DFT results

SrSn2Te3 (C2/m), (010) surface, 13.7 Å film
functional: PBEsol
surface energy γ: 0.47 J/m^2

monoclinic Ti4Mo3 (Cm)
functional: PET-MAD-S 1.6 (machine-learned potential)
cell volume per atom: 16.4 Å³/atom

TiAl2 (Pmmn), (001) surface, 8.4 Å film
functional: r2SCAN
electron work function: 4.69 eV

hexagonal Cu5Al (P-62m)
functional: PET-OMAD-S (machine-learned potential)
formation energy per atom: -0.13 eV atom⁻¹

Pd5Se (C2/m), (100) surface, 11.5 Å film
functional: r²SCAN+SOC
electron work function: 4.71 eV

RhSb (Pnma), (001) surface, 15.8 Å film
functional: HSE06
calculated band gap: 0.00 eV

orthorhombic Sc3GaO (Cmcm)
functional: r2SCAN
bulk modulus: 107 GPa

Ir5Co4 (I4/mmm), neutral C interstitial, 27-atom cell, from the pure elements
functional: MACE-MPA-0 (machine-learned potential)
remark: not the ground state
formation energy E_f: 1.03 eV

cubic NaBaHfNbO6 (F-43m), Nb-site W, 1 in 4
functional: r2SCAN
remark: doubtful
largest single-site spin moment (m_max): 0.075 μ_B

trigonal Ti2CuAl3 (P3m1), Cu-site Pt, 1 in 4
functional: PET-MAD-S 1.6 (machine-learned potential)
energy of substitution: -1.84 eV

monoclinic Sr2N2I (C2/c), N-site O, 1 in 12
functional: PBEsol
energy of substitution: -1.90 eV

triclinic CaSbO4 (P-1), (110) surface, 11.4 Å film
functional: PBEsol
surface energy γ: 0.73 J/m^2

monoclinic HgIrCl6 (C2)
functional: r²SCAN+D3(BJ)
calculated band gap: 0.00 eV

YFe4Ni8 (C2/m), neutral Ni vacancy (10-fold site), 26-atom cell
functional: N12
average DOS within approximately ±0.4 eV of the Fermi level: 1.111 states/eV per atom
electron spin polarization in an energy window around EF: -53.31 %
net μ_spin per cell: 26.41 μ_B
largest single-site spin moment (m_max): 2.480 μ_B

tetragonal LaBiO2Te (I4mm)
functional: PBEsol
lowest zone-center optical phonon frequency (negative if imaginary): 54.43 cm-1

Y2Ge2O7 (C2/m)
functional: PBEsol
Voigt–Reuss–Hill shear modulus: 47.02 GPa
isotropic Young's modulus in the Voigt–Reuss–Hill (VRH) scheme: 125.8 GPa
polycrystalline Poisson's ratio ν (Hill average): 0.337
longitudinal wave velocity of the polycrystalline aggregate: 6.386 km s⁻¹
transverse wave speed cT in a polycrystalline solid: 3.165 km s⁻¹
Debye temperature (elastic): 438.9 K

tetragonal Zr5Te4 (I4/m), (001) surface, 7.6 Å film
functional: HISS
average DOS within approximately ±0.2 eV of the Fermi level: 0.648 states/eV per atom

tetragonal LaPdGa2Al4 (P4/mmm)
functional: TPSS
average DOS within approximately ±0.4 eV of the Fermi level: 0.241 states/eV per atom

tetragonal Ba2Fe2OSe2F2 (I4/mmm), (100) surface, 4.1 Å film
functional: PBEsol
surface energy γ: 0.56 J/m^2

orthorhombic Au5Ag6Cu (Immm), (001) surface, 6.0 Å film
functional: vdW-DF2
remark: doubtful: it includes the strain energy of another functional's geometry
surface energy γ: 0.50 J/m^2

trigonal CuZnOS (P3m1)
functional: MACE-MPA-0 (machine-learned potential)
formation energy per atom: -0.77 eV atom⁻¹

orthorhombic CuSiO3 (Pmma), Cu-site Pd, 1 in 6
functional: HSE06+D3(BJ)
remark: not the ground state; doubtful
calculated max. energy gap near EF: 3.757 eV
calculated energy of the lowest unoccupied state relative to the highest occupied state: 3.757 eV
net μ_spin per cell: 1 μ_B
largest single-site spin moment (m_max): 0.761 μ_B
expt.: undoped CuSiO3 (dehydrated dioptase, R-3): band gap = 3.52 eV (powder, 300 K, UV-VIS reflectance)

triclinic Rb6Zn3PTe5 (P1), middle pair
functional: HSE06
a: 8.940 angstrom
length of lattice vector b: 8.923 angstrom
c: 15.87 angstrom
minimum P–P separation: 4.294 angstrom

C15 TaV2 (Fd-3m), Mn substituting for V, 1 in 16
functional: r2SCAN
a: 7.081 angstrom
average distance from the dopant site to its 6 nearest neighbors: 2.444 angstrom
relative variation of the volume per atom: -0.900 %